Simulation summary

When AlIn3P2As2 (Amm2) is calculated with r2SCAN+SOC, the theoretical width of the largest electronic gap close to EF is 0.967 eV and the theoretical E_gap (HOMO-LUMO) is 0.967 eV. We ran DFT (PBEsol) on a neutral Ra vacancy in RaB2SnO6 (R-3) (40-atom cell) and found that its theoretical width of the largest electronic gap close to EF is 3.598 eV. When a neutral Ga vacancy in SnGaBa2P (P-1) (30-atom cell) is calculated with HSE06 hybrid DFT, the theoretical width of the largest electronic gap close to EF is 0.352 eV and the theoretical E_gap (HOMO-LUMO) is 0.000 eV. We ran HSE06 hybrid DFT on a Ge atom occupying a N lattice site in SiC2N4 (Pn-3m) (1 in 16) (remark: doubtful) and found that its theoretical width of the largest electronic gap close to EF is 1.299 eV. When VK2Cl3F (Immm) is calculated with r2SCAN meta-GGA (remark: not the ground state), the theoretical width of the largest electronic gap close to EF is 1.269 eV and the theoretical E_gap (HOMO-LUMO) is 1.269 eV. When Y substituting for La in LaAuS2 (Pbcm) (1 in 8) is calculated with DD-r2SCANH+SOC, the theoretical width of the largest electronic gap close to EF is 2.150 eV and the theoretical E_gap (HOMO-LUMO) is 2.150 eV. We ran DFT (PBEsol) on As substituting for Se (next to 4 La and 1 Se) in LaSe2 (C2/m) (1 in 16) (remark: doubtful: the moment doesn't fit the electron count, so bands are partly filled on this k-mesh) and found that its theoretical width of the largest electronic gap close to EF is 0.929 eV and its theoretical E_gap (HOMO-LUMO) is 0.000 eV. Experimentally, LaSe2 (P21/c) has a band gap of 1.06 eV (film, optical transmission). We ran DSH on silver(I) dicyanamide (Pnma) and found that its theoretical width of the largest electronic gap close to EF is 6.358 eV and its theoretical E_gap (HOMO-LUMO) is 6.358 eV. When neutral Cu at an interstitial site in In2Zn3Se6 (P3m1) (33-atom cell) is calculated with PBE0, the theoretical width of the largest electronic gap close to EF is 0.794 eV and the theoretical E_gap (HOMO-LUMO) is 0.000 eV. We ran HSE06 hybrid DFT on a Ga atom occupying a Zn lattice site (next to 4 S) in Zn2Mg2S3Se (R3m) (1 in 8) (remark: doubtful) and found that its theoretical width of the largest electronic gap close to EF is 1.921 eV, its total magnetic moment per cell is 0.500 μB and its maximum local spin moment is 0.162 μB. When chalcopyrite cadmium tin diphosphide is calculated with HSEsol+SOC, the theoretical width of the largest electronic gap close to EF is 1.052 eV and the theoretical E_gap (HOMO-LUMO) is 1.052 eV. In the lab, it shows a band gap of 1.17 eV (chalcopyrite). When neutral Li at an interstitial site in AlGaS3 (Pnma) (40-atom cell) is calculated with HSE06 hybrid DFT, the theoretical width of the largest electronic gap close to EF is 3.795 eV and the theoretical E_gap (HOMO-LUMO) is 0.000 eV. When wurtzite-derived Mg2PN3 is calculated with GW (G₀W₀@r2SCAN), the theoretical width of the largest electronic gap close to EF is 5.502 eV and the theoretical E_gap (HOMO-LUMO) is 5.502 eV. Measurements on it find a band gap of 5.3 eV (powder, N K-edge X-ray emission and absorption spectroscopy). We ran HSE06 hybrid DFT on Ba6HfO8 (Fm-3m) and found that its theoretical width of the largest electronic gap close to EF is 3.797 eV and its theoretical E_gap (HOMO-LUMO) is 3.797 eV. We ran MGGAC on a neutral Se antisite on the Te site (site 3 of 6) in Mo4SSeTe6 (Cm) (24-atom cell) and found that its theoretical width of the largest electronic gap close to EF is 0.391 eV and its theoretical E_gap (HOMO-LUMO) is 0.391 eV. When Sr4Zr4O11 (P1) is calculated with HSE06 hybrid DFT, the theoretical width of the largest electronic gap close to EF is 3.189 eV and the theoretical E_gap (HOMO-LUMO) is 1.225 eV.